Computed values

tetradymite Bi2Te2S was studied in r2SCAN+rVV10, where its theoretical min. direct gap equals 0.60 eV. Measurements on it find a band gap of 0.22 eV (polycrystal, from the Seebeck coefficient against temperature). Within HSE06, BeCdGe2P4 (space group No. 82) is found to have a theoretical min. direct gap of 2.01 eV, a bandgap calculated with spin–orbit coupling (SOC) of 1.68 eV, a mass per unit volume of 4.08 g/cm3 and an energy relative to competing phases of 46 meV per atom. ZnF2 (space group No. 11) was studied in HSE06, where its theoretical min. direct gap equals 6.37 eV and its mass per unit volume equals 4.82 g/cm3. In experiments on ZnF2 (P42/mnm), the band gap is 7.0 eV. In experiments on ZnF2 (tetragonal, P42/mnm), the density is 4.95 g/cm³. body-centered cubic Ag3PO4 was studied in r2SCANh, where its theoretical min. direct gap equals 1.60 eV, its mass per unit volume equals 6.39 g/cm3 and its energy relative to competing phases equals 5 meV per atom. Experimentally, Ag3PO4 (P-43n) has a density of 6.37 g/cm³. Within HSE06, NaCaSb (space group No. 189) is found to have a theoretical min. direct gap of 1.51 eV and a bandgap calculated with spin–orbit coupling (SOC) of 1.37 eV. NiTc2O8 (space group No. 147) was studied in r2SCANh, where its theoretical min. direct gap equals 3.84 eV, its mass per unit volume equals 3.70 g/cm3 and its energy relative to competing phases equals -114 meV per atom. Within r2SCANh, Li6InN3 (space group No. 2) is found to have a theoretical min. direct gap of 1.86 eV, a mass per unit volume of 3.07 g/cm3 and an energy relative to competing phases of 101 meV per atom. TlLaMgWO6 (space group No. 11) was studied in HSE06, where its theoretical min. direct gap equals 3.83 eV, its bandgap calculated with spin–orbit coupling (SOC) equals 3.44 eV, its mass per unit volume equals 8.36 g/cm3 and its energy relative to competing phases equals 39 meV per atom. Within r2SCAN, CaAl4O7 (space group Cmcm) is found to have a theoretical min. direct gap of 5.37 eV. La4Nb6O19 (space group I222) was studied in HSE06, where its theoretical min. direct gap equals 1.28 eV. Li2CuSbS4 (space group No. 121) was studied in HSE06, where its theoretical min. direct gap equals 1.97 eV and its bandgap calculated with spin–orbit coupling (SOC) equals 1.91 eV. Within HSE06, YZn2AuO4 (space group P-3m1) is found to have a theoretical min. direct gap of 3.58 eV and a bandgap calculated with spin–orbit coupling (SOC) of 2.55 eV.